compound & symmetry & system & theory & remark & bulk elastic modulus [GPa] & experiment \\
\hline
ZnMn3La2Ge4 & No. 115 & - & SevenNet-l3i5 (machine-learned potential) & - & 70 & - \\
BiIn2Te & No. 123 & - & DFT (PBEsol) & - & 50 & - \\
osmium tetroxide (OsO4) & No. 121 & - & LDA+U & - & 23 & - \\
SnNa2H5F & No. 107 & - & SevenNet-0 (machine-learned potential) & doubtful: it relaxed to a cell whose proportions differ from the given one's by over 8% & 23 & - \\
Ta4Sn4TeSe3 & No. 107 & - & rVV10 & doubtful & 46 & - \\
Au4W & No. 166 & - & DFT (PBEsol) & - & 200 & - \\
TaMo6 & I4/mmm & - & PET-MAD-S 1.6 (machine-learned potential) & - & 177 & - \\
MoReP2 & No. 194 & - & PET-OMat-S (machine-learned potential) & - & 230 & - \\
GaCuMgTe3 & No. 8 & on the lattice of MgCuInTe3 & HSE06 hybrid DFT & - & 32 & - \\
CuGe2P3 & No. 44 & - & DFT-LDA & - & 93 & CuGe2P3 (alloy, F-43m): bulk modulus 86.7 GPa \\
NiMo7 & No. 10 & - & MACE-MPA-0 (machine-learned potential) & - & 277 & - \\
NbMn8Fe3 & P3m1 & - & SevenNet-l3i5 (machine-learned potential) & - & 239 & - \\